Simulation summary

formula & space group & system & theory & result & measured \\
\hline
monoclinic zinc metasilicate pyroxene & - & treated as non-magnetic & r2SCAN+U & density 4.24 g/cm³ & ZnSiO3 (amorphous): density 3.86 g/cm³ (glass) \\
monoclinic Sr$_2$TaP$_2$ & C2/m & - & r2SCAN & volume 27.6 Å³ per atom & - \\
rhombohedral Al$_{12}$W$_5$O$_{33}$ & R$\bar{3}$c & - & r2SCAN & formation energy -2.89 eV per atom & - \\
monoclinic W$_9$O$_3$N$_{13}$ & Cm & - & HSE06 & calculated band gap 1.01 eV & - \\
rhombohedral CrRh$_4$ & R$\bar{3}$m & - & r2SCAN & magnetic moment 0.00 μB per atom & - \\
orthorhombic Ba$_2$Sr$_2$BeO$_5$ & Immm & - & r2SCAN & calculated band gap 2.94 eV & - \\
rhombohedral Hg$_2$OS & R3m & - & r2SCAN+rVV10 & volume 26.4 Å³ per atom & - \\
cubic In$_4$C & Pm$\bar{3}$m & - & r2SCAN & formation energy 0.73 eV per atom & - \\
Mg8Fe2O11 & P-1 & - & r2SCAN & calculated band gap 1.48 eV & - \\
monoclinic TiSe$_3$ (titanium triselenide) & P2$_1$/m & - & r2SCAN+rVV10 & calculated least direct gap 0.24 eV & - \\
monoclinic InGaSb$_2$ & C2/m & - & r2SCAN+rVV10 & formation energy -0.03 eV per atom & - \\
pyrochlore Ca$_2$Os$_2$O$_7$ & - & - & HSE06 & calculated band gap 1.70 eV & Ca2Os2O7 (weberite, orthorhombic, Imma): band gap 0.24 eV (20 K, optical reflectance) \\